Simulation summary

Q: What does PBEsol give for the ordered GeS0.5Se0.5 (010) surface (Cm, No. 8) (3.8 Å thick film)?
A: The ionization potential (IP) is 4.96 eV.
Measurements on GeS0.5Se0.5 (alloy, Pnma) find an ionisation energy of 5.6 eV (XPS).

Q: What does r²SCAN give for Cl_C in Zr2CSn MAX phase (substituted fraction x = 1/8)?
A: The substitution energy E_sub is 1.60 eV.

Task: estimate the HSE06@PBE result for lonsdaleite (C) (P63/mmc).
Answer: calculated E_gap 4.35 eV
In the lab, C (diamond, Fd-3m) shows a band gap of 5.48 eV (CVD).

Q: What does PET-OMat-S (machine-learned potential) give for WTeMoO9 (P3m1) (remark: doubtful: the cell and its end members may not have kept one structure)?
A: The ΔH_mix relative to W2MoO9 (P-3m1) and Te2MoO9 (P-3m1) is -14.53 meV/atom.